First-principles data

1. orthorhombic Fe2Pt in Cmmm, no. 65: vdW-DF2 magnetic moment 1.95 μB per atom
2. hexagonal MnGa2Al6 in P-62m, no. 189: HSE12 (remark: doubtful) density of states within about 0.2 eV of the Fermi level 0.205 states/eV per atom
3. tetragonal Pt2CuAl in P4/mmm, no. 123: r2SCAN density of states within about 0.4 eV of the Fermi level 0.203 states/eV per atom
4. monoclinic Ba2CaNbO6 in C2/m, no. 12, -4.5% uniaxial deformation along [100], cell otherwise fixed: HSE06 calculated band gap 0.00 eV
5. Sc2Co3Ga in R-3m: optPBE-vdW volume 14.2 Å³ per atom
6. rhombohedral Cd6ZnSe3Te4 in R3m, no. 160: Stillinger-Weber (force field) shear modulus (Hill average) 24.21 GPa, Young's modulus (Hill average) 62.32 GPa, elastic constant C11 82.69 GPa, elastic constant C12 32.59 GPa, elastic constant C13 30.17 GPa, elastic constant C33 87.93 GPa
7. tetragonal LiSr2AuO4 in P4/mmm, no. 123: PBEsol volume 13.7 Å³ per atom
8. orthorhombic Ti4Ru3Cu in Pmmm, no. 47: LDA calculated band gap 0.00 eV
9. Mg2Cd2HgSeTe4 in Cm, -2% biaxial strain in the (010) plane: PBEsol volume 31.9 Å³ per atom
10. cubic Y3AlN in Pm-3m, no. 221: PBEsol bulk modulus 95 GPa
11. tetragonal LaPtBN in P4/nmm, no. 129: r2SCAN+rVV10 calculated band gap 0.00 eV; vs lab value: band gap 0 eV (a metal, no gap)
12. tetragonal MgLiN in P4_2/mmc, no. 131: revTPSS volume 11.6 Å³ per atom
13. hexagonal SrPt5 in P6/mmm, no. 191, ε_biax = +1.2% in the (10-10) plane: HSE06 volume 18.8 Å³ per atom; vs lab value: unstrained SrPt5 (P6/mmm): volume 18.35 Å³/atom (diffraction)
14. trigonal SrMg2AsP in P3m1, no. 156, superlattice period 1 + 1: PBEsol+D3 calculated band gap 1.33 eV
15. tetragonal Nb2VAu in P4/mmm, no. 123: PBEsol density of states within about 0.2 eV of the Fermi level 0.893 states/eV per atom, mean Fermi velocity 3.837 10⁵ m/s, shear modulus (Hill average) 39.76 GPa, Young's modulus (Hill average) 111.6 GPa, elastic constant C11 264.0 GPa, elastic constant C12 150.3 GPa
16. orthorhombic tin triphosphide in Pmm2, no. 25, same cell size and shape as SnAs3: WC density of states within about 0.2 eV of the Fermi level 0.432 states/eV per atom